Calculated properties

Task: estimate the r²SCAN result for LiPd2B (R3m).
Answer: net magnetic moment μ 0.0 μB per atom

Task: estimate the GGA-PBEsol result for YSn (Cmcm).
Answer: electron-phonon resistivity at 300 K 28 uOhm cm

Q: What does HSE give for BaCuP (P6_3/mmc)?
A: The calculated bandgap energy is 0.0 eV.

Q: What does r2SCAN+rVV10 give for RbTlCl2 (Fm-3m)?
A: The mass per unit volume is 5.30 g/cm³, the E_hull (compound itself excluded from the hull) is 5 meV/atom and the energy of cohesion is 3.20 eV per atom.

Q: What does r²SCAN give for CsRbYF5 (C222_1)?
A: The average sound velocity vm is 2.03 km/s, the highest acoustic velocity v_max over all propagation directions is 4.28 km/s, the speed of the slowest acoustic mode in its slowest direction is 1.66 km/s, the characteristic acoustic impedance of the polycrystalline material is 15.2 MRayl and the amorphous limit of the lattice thermal conductivity at 300 K from the Cahill model is 0.53 W/m-K.

Q: What does HSE give for CsCl-type thallium(I) bromide (Pm-3m)?
A: The calculated smallest valence-to-conduction band separation at the same k-point is 2.46 eV.
Experiment gives it a smallest direct gap of 3.05 eV (optical).

Q: What does r²SCAN give for ThNiH4 (F-43m)?
A: The mass per unit volume is 8.34 g/cm³ and the energy of cohesion is 3.77 eV per atom.

Q: What does r²SCAN give for MgNb2O4 (Pnnm) (temperature: 300)?
A: The four-phonon scattering rate of heat-carrying phonons normalized to their total rate at 300 K (Boltzmann equation, r2SCAN functional) is 3 % and the phonon mean free path at 50% cumulative lattice thermal conductivity at 300 K (BTE, r2SCAN) is 40.2 nm.

Task: estimate the evGW0 from PBE result for Tl4V2O7 (P-3m1).
Answer: minimum direct band gap (evGW0) 4.61 eV

Q: What does r²SCAN give for L10 FeNi (P4/mmm)?
A: The atomic volume is 11 Å3/atom.
In experiments on it, the volume is 11.49 Å³/atom (diffraction).

Task: estimate the HSE result for Hg3Sb2F12 (P-1).
Answer: calculated bandgap energy 2.9 eV

Task: estimate the r2SCAN+rVV10 result for ScCu2 (I4/mmm).
Answer: width of the photon-energy interval showing hyperbolic behaviour 0.00 eV, C* value in CIELAB colour space 8, L* 72, CIE a* 3, CIE 1976 colour parameter b* -7 and smallest eigenvalue of the plasma frequency tensor 4.09 eV